Within DFT-PBEsol, a (111) film of TiH2 (about 10 Å thick) is found to have an electronic DOS in a window of about ±0.2 eV centered on the Fermi energy of 0.743 states/eV per atom. Within DFT-r2SCAN, the (100) surface of Sc2Ni2Sn (P4/mbm) (3.6 Å film) is found to have an electronic DOS in a window of about ±0.2 eV centered on the Fermi energy of 0.693 states/eV per atom. CoPd(11-20) (P-6m2) (7.9 Å thick layer) was studied in DFT-PBE, where its work function equals 4.35 eV. Within DFT-PBE, NbMoSi4 (Cmmm) is found to have a unit-cell edge length a of 4.600 Å, a length of lattice vector b of 8.047 Å, a lattice parameter c of 4.598 Å, a ρ of 5.878 g/cc, an average nearest-neighbour interatomic distance of 2.660 Å and a minimum interatomic distance of 2.660 Å. Within rSCAN, NbCrN (P4/nmm) is found to have an electronic DOS in a window of about ±0.4 eV centered on the Fermi energy of 0.366 states/eV per atom. Within DFT-PBEsol, the (100) surface of InGaTe5 (I-4) (15.9 Å film) is found to have an average nearest-neighbour interatomic distance of 2.699 Å, a distance between the top and bottom atomic planes of the slab of 14.81 Å and a minimum interatomic distance of 2.581 Å. Zr2O3Se (Pmm2) was studied in HSE06@PBE, where its theoretical maximum bandgap in the neighbourhood of the Fermi energy equals 2.548 eV and its theoretical E_LUMO − E_HOMO equals 2.548 eV. Within optB88-vdW, WMoSi4(100) (C2/m) (11.7 Å thick layer) (remark: doubtful: it includes the strain energy of another functional's geometry) is found to have a γ_surf of 2.41 J/m2. Gallium replacing mercury (site 4 of 4) in Cd2Hg4S3Te3 (P3m1) (25% Ga doping) was studied in DFT-PBE, where its theoretical E_LUMO − E_HOMO equals 0.000 eV. Within PBE+D3(BJ), a two-dimensional (2D) nanosheet of CdTiCl6 (C2) (1L) is found to have a theoretical smallest valence-to-conduction band gap at the same k-point of 2.067 eV. The (11-20) surface of Ga2Al2As3Sb (R3m) (6.1 Å film) was studied in DFT-PBEsol, where its electron affinity χ equals 4.98 eV. TiN was studied in WC, where its electronic DOS in a window of about ±0.4 eV centered on the Fermi energy equals 0.394 states/eV per atom. Mn2SbPSe6 (R3) was studied in rVV10, where its electronic DOS in a window of about ±0.2 eV centered on the Fermi energy equals 0.368 states/eV per atom, its spin polarisation in the vicinity of the Fermi level equals 84.74 % and its largest local magnetic moment (spin contribution) equals 3.758 μB. Antimony replacing sulfur (next to 3 In) in rhombohedral ZnIn2S4 (25% Sb doping) was studied in rev-vdW-DF2 (remark: doubtful), where its total spin magnetic moment of the cell equals 0.186 μB and its largest local magnetic moment (spin contribution) equals 0.067 μB. TaN (P63/mmc) was studied in DFT-PBE, where its electronic DOS in a window of about ±0.2 eV centered on the Fermi energy equals 0.234 states/eV per atom and its average Fermi velocity equals 5.388 10⁵ m/s. Bi substituting for Se (site 2 of 4) in WMoSe4 (P-3m1) (12.5% Bi) was studied in DFT-HSE06 (remark: doubtful), where its total spin magnetic moment of the cell equals 0.167 μB and its largest local magnetic moment (spin contribution) equals 0.057 μB. In experiments on BaMnO3 (P63/mmc), the volume is 13.54 Å³/atom (diffraction). Within DFT-r2SCAN, 2H-BaMnO3 (P63/mmc) is found to have a volume of 13.7 Å³/atom. Within DFT-r2SCAN, GaAl4P5 (I-4m2) (remark: doubtful: it includes the strain energy of another functional's geometry) is found to have an E_f of -0.70 eV per atom. Sr substituting for Ba in BaScGeH (P-6m2) (1 in 8) was studied in PW91 (remark: doubtful: it includes the strain energy of another functional's geometry), where its energy of substitution equals 0.03 eV. Within HSE06@PBE, GeSiO4(110) (C2221) (15.2 Å thick layer) is found to have a theoretical smallest valence-to-conduction band gap at the same k-point of 6.037 eV. Li3Au(110) (Fm-3m) (13.2 Å thick layer) was studied in DFT-PBEsol, where its work function equals 3.17 eV. The (001) surface of GeSb (Fm-3m) (11.4 Å film) was studied in DFT-PBEsol, where its electronic DOS in a window of about ±0.2 eV centered on the Fermi energy equals 0.461 states/eV per atom. Within DFT-PBEsol, HfMoN2 (P-6) is found to have an E_f of -1.24 eV per atom. Experiment gives TlGaSe2 (I4/mcm) a volume of 26.01 Å³/atom (diffraction). Within DFT-PBE, TlGaSe2 (I4/mcm) is found to have a volume of 27.6 Å³/atom. HfTi3N4 (C2/m) was studied in DFT-PBE, where its electronic DOS in a window of about ±0.2 eV centered on the Fermi energy equals 0.404 states/eV per atom. Within DFT-PBEsol, bismuth replacing silicon (site 3 of 4) in SiO2 (P1) (25% Bi doping) is found to have a total spin magnetic moment of the cell of 1 μB and a largest local magnetic moment (spin contribution) of 0.244 μB. RuCoSi2 (P21) was studied in PET-OMat-S (machine-learned potential), where its E_f equals -0.59 eV per atom. A (010)-oriented surface of sinoite (Si2N2O) (11.0 Å thick layer) was studied in DFT-PBEsol, where its electron affinity χ equals 3.48 eV. Ge3Sn2SiN8 (R-3m) was studied in DFT-PBE, where its average electron effective mass equals 0.15 mₑ. A slab cut parallel to the (100) plane of InBi (around 12 angstroms thick, outermost bismuth swapped out for arsenic) was studied in DFT-PBE, where its work function equals 4.25 eV. omega-phase Ti(10-10) (10.6 Å thick layer) was studied in DFT-PBE, where its average nearest-neighbour interatomic distance equals 2.639 Å, its distance between the top and bottom atomic planes of the slab equals 8.901 Å and its minimum interatomic distance equals 2.572 Å. Pb2ZrTiO6 (Fm-3m) was studied in DFT-PBEsol (remark: doubtful), where its average electron effective mass equals 0.71 mₑ.